Benchmark for AgSbF6 (Ia-3)

Density: calculated: r²SCAN 4.97 g/cm³ | lab: 4.75 g/cm³ (KSbF6 type, cubic, pycnometry)
Volume: calculated: r²SCAN 14.35 Å³/atom | lab: 14.70 Å³/atom (diffraction)